{"formula": "MoRe₃S₄Te₄", "sg": "R3m", "case": "bismuth on the molybdenum site, 1 in every 4 substituted", "xc": "PBEsol", "density of states within about 0.4 eV of the Fermi energy [states/eV per atom]": 0.298}
{"formula": "AlCu", "sg": "R3̄m", "xc": "PBE", "volume per atom [A^3/atom]": 13.9, "lab value": "AlCu (C2/m): volume 14.03 Å³/atom (diffraction)"}
{"formula": "CoFe", "sg": "R3̄m", "case": "(112̄0) facet, 6.4 Å thin film", "xc": "PBE", "electron work function [eV]": 4.23}
{"formula": "gallium nitride", "xc": "HSE06@PBE", "calculated minimum direct energy gap [eV]": 3.208, "lab value": "band gap 3.5 eV (hexagonal, 0 K)"}
{"formula": "HfPtSSe₃", "sg": "Pm", "case": "two-dimensional structure, 1L", "xc": "LDA", "remark": "doubtful", "EA [eV]": 5.02}
{"formula": "ZrO2", "sg": "P42/nmc", "xc": "vdW-DF", "calculated minimum direct energy gap [eV]": 4.016, "lab value": "ZrO2 (tetragonal, P42/nmc): smallest direct gap 5.87 eV (film, nanostructure, 5 nm layers in Al2O3 nanolaminate, Al2O3 absorption subtracted, optical transmission and reflection)"}
{"formula": "NbVC", "sg": "P3m1", "case": "(112̄0) facet, 6.1 Å thin film", "xc": "LDA", "density of states within about 0.2 eV of the Fermi energy [states/eV per atom]": 0.972}
{"formula": "InAlO3", "sg": "P1", "case": "neutral In-on-Al antisite (6-fold site), 30-atom cell, from the pure elements", "xc": "r2SCAN", "formation enthalpy [eV]": 3.59}
{"formula": "Ge₃Sn₃N₈", "sg": "P6̄", "xc": "rev-vdW-DF2", "volume per atom [A^3/atom]": 14.7}
{"formula": "Cu₂STe", "sg": "P4mm", "xc": "LDA", "density of states within about 0.2 eV of the Fermi energy [states/eV per atom]": 0.585, "mean Fermi velocity ⟨vF⟩ [10⁵ m/s]": 4.695}
{"formula": "SnGeSb₄Te₈", "sg": "C2/m", "case": "two-dimensional structure, 2 layers thick", "xc": "LDA", "IP [eV]": 4.89}
{"formula": "OsPt₄", "sg": "R3̄m", "case": "neutral osmium vacancy, 35-atom supercell, Pt-rich conditions", "xc": "r²SCAN+SOC", "remark": "doubtful: it includes the strain energy of another functional's geometry", "formation enthalpy [eV]": 1.13}
{"formula": "copper dialuminide", "sg": "Cmmm", "case": "neutral aluminum-on-copper antisite defect, 36-atom supercell, Cu-rich conditions", "xc": "PBEsol", "formation enthalpy [eV]": 0.26}
{"formula": "ZrTiN", "sg": "Cmmm", "case": "(010) surface, 3.8 Å film", "xc": "PBE", "surface energy [J m⁻²]": 2.32}
{"formula": "In5PAs4", "sg": "R3m", "case": "(11-20) surface, 4.3 Å film", "xc": "PET-MAD-S 1.6 (machine-learned potential)", "surface energy [J m⁻²]": 0.51}
{"formula": "PbSn₄Se₅", "sg": "I4/mmm", "xc": "PET-MAD-S 1.6 (machine-learned potential)", "volume per atom [A^3/atom]": 27.9}
{"formula": "stannous sulfate", "sg": "Pnma", "case": "two-dimensional structure, 1L", "xc": "rev-vdW-DF2", "EA [eV]": 3.98}
{"formula": "Ga₂AlInO₆", "sg": "R3", "xc": "SevenNet-l3i5 (machine-learned potential)", "enthalpy of formation [eV atom⁻¹]": -2.02}
{"formula": "Cd3F2Br2Cl2", "sg": "Fmmm", "xc": "PBEsol", "CBM effective mass [m0]": 0.30}
{"formula": "NiCuAl₃", "sg": "P3̄m1", "xc": "r2SCAN", "density of states within about 0.4 eV of the Fermi energy [states/eV per atom]": 0.185}
{"formula": "wurtzite beryllium selenide", "case": "(112̄0) facet, 14.6 Å thin film", "xc": "PBE", "EA [eV]": 2.83}
{"formula": "delafossite copper indium oxide", "case": "(112̄0) facet, 10.1 Å thin film", "xc": "PBE+D3(BJ)+U", "remark": "doubtful: it includes the strain energy of another functional's geometry", "surface energy [J m⁻²]": 1.11}
{"formula": "GaB₄P₅", "sg": "Cm", "case": "neutral phosphorus vacancy (site 1 of 5), 30-atom host supercell", "xc": "PBEsol", "mean outward displacement of first-shell atoms from the defect site [angstrom]": 0.257, "maximum displacement of a host atom from its unrelaxed position [angstrom]": 0.325}
{"formula": "ZrTiSi2", "sg": "P21/m", "case": "(100) surface, 15.4 Å film", "xc": "LDA", "calculated VBM–CBM gap [eV]": 0.00}